## rhombohedral AgPO3 (silver metaphosphate) in R32
PBE results
mean atomic volume: 42 Å³/atom
experimental value: AgPO3 (P21/c): volume = 13.24 Å³/atom (293 K, diffraction)

## tetragonal Ba3CrO5 in P4/mbm
r²SCAN+U results
mean atomic volume: 16 Å³/atom

## CoMnFeTaO6 in R3
r2SCAN results
mean atomic volume: 11 Å³/atom

## SiAs in R3m
r2SCAN results
mean atomic volume: 24 Å³/atom

## AcCuOSe in P4/nmm
r²SCANh results
mean atomic volume: 19 Å³/atom

## U2NSe2 in Pnma
r²SCAN+rVV10 results
mean atomic volume: 23 Å³/atom

## Cu2MnAl Heusler alloy
PBE results
mean atomic volume: 13 Å³/atom
experimental value: volume = 13.17 Å³/atom (diffraction)

## orthorhombic CsRu2O5F in Imma
r2SCAN results
mean atomic volume: 15 Å³/atom

## cubic Ba3InO4Cl in P-43m
r2SCAN results
mean atomic volume: 23 Å³/atom

## ilmenite sodium bismuthate in R-3
r²SCANh results
mean atomic volume: 14 Å³/atom
experimental value: volume = 14.31 Å³/atom (diffraction)

## hexagonal SrIn2P2 in P63/mmc
r2SCAN results
mean atomic volume: 26 Å³/atom
experimental value: volume = 25.86 Å³/atom (90 K, diffraction)

## tetragonal WN2Cl4 in I4/m
r²SCAN+U+rVV10 results
mean atomic volume: 22 Å³/atom